When niobium indium carbide MAX phase is calculated with r2SCAN meta-GGA, the average DOS within approximately ±0.2 eV of the Fermi level is 0.434 states/eV per atom.
When hexagonal hafnium tungsten nitride (HfWN$_{2}$) [#187] (+2.25% shear strain between [0001] and [11-20]) is calculated with GGA-PBE, the average DOS within approximately ±0.2 eV of the Fermi level is 0.158 states/eV per atom, the mean carrier speed at the Fermi energy is 2.615 10⁵ m/s, the elastic strain energy is 3.120 meV atom⁻¹ and the shearing stress is 4.000 GPa.
We ran DFT-LDA on monoclinic barium bismuth oxide [#12] (+4.5% shear strain between [010] and [001]) (remark: doubtful) and found that its average DOS within approximately ±0.2 eV of the Fermi level is 0.042 states/eV per atom.
When trigonal HfNPbSb [#156] is calculated with GGA-PBEsol, the average DOS within approximately ±0.2 eV of the Fermi level is 0.424 states/eV per atom and the mean carrier speed at the Fermi energy is 8.202 10⁵ m/s.
When L21 Co$_{2}$FeIn is calculated with r2SCAN meta-GGA (remark: doubtful), the average DOS within approximately ±0.2 eV of the Fermi level is 0.634 states/eV per atom and the DOS spin polarization near E$_{F}$ is -47.01 %.
When HfSnP2Cl2 [Pm] (on the lattice of HfSnP2Br2) is calculated with GGA-PBEsol, the average DOS within approximately ±0.2 eV of the Fermi level is 0.327 states/eV per atom.
When cubic Cu$_{2}$O (red copper oxide) [#225] is calculated with PBEsol+D3(BJ), the average DOS within approximately ±0.2 eV of the Fermi level is 0.886 states/eV per atom and the mean carrier speed at the Fermi energy is 1.280 10⁵ m/s.
We ran GGA-PBE on CrN [P63/mmc] (on the lattice of MoN) and found that its average DOS within approximately ±0.2 eV of the Fermi level is 0.912 states/eV per atom, its DOS spin polarization near E$_{F}$ is 24.11 % and its maximum spin magnetic moment on a single atom is 0.714 μ_B. As measured, unstrained CrN (orthorhombic antiferromagnetic, Pnma) has an ordered moment of 2.36 μB (for Cr, neutron diffraction).